Computed values

Formula	Space group	System	Method	Remark	Top optical phonon [cm-1]	observed
B1 HfC	-	-	r2SCAN meta-GGA	without LO-TO splitting	421	-
LaH2F	P6/mmm	-3% uniaxial strain along [11-20]	r2SCAN meta-GGA	without LO-TO splitting	1200	-
GaSb-I	-	-	SCAN	without LO-TO splitting	207	highest zone-centre phonon 225.6 cm⁻¹ (zinc blende, Raman scattering)
GeSi5	Imm2	+3% uniaxial strain along [001]	revPBE	without LO-TO splitting	480	-
Mg2Cd2S3Se	Cmmm	+1% biaxial strain in the (010) plane	PET-OMAD-S (machine-learned potential)	without LO-TO splitting	279	-
CdZnO2	P3m1	+2.25% biaxial strain in the (0001) plane	PET-OMat-S (machine-learned potential)	without LO-TO splitting	490	-
InTe	Fm-3m	-1.2% biaxial strain in the (001) plane	DFT (PBEsol)	without LO-TO splitting	102	-
GeSiO4	P2	-0.5% uniaxial strain along [001]	r2SCAN meta-GGA	without LO-TO splitting	1121	-